First-principles data

At the r²SCANh level, a neutral vacant Cl site in elpasolite cesium sodium bismuth chloride (calculated in a cell of 30 atoms) shows a calculated widest band gap in the vicinity of the Fermi level of 2.101 eV, a calculated ε(lowest unoccupied) − ε(highest occupied) of 1.667 eV, a total spin magnetic moment of the cell of 1 μB and a maximum spin magnetic moment on a single atom of 0.358 μB. In the lab, undoped Cs2NaBiCl6 (Fm-3m) shows an optical gap of 3.1 eV (powder, diffuse reflectance).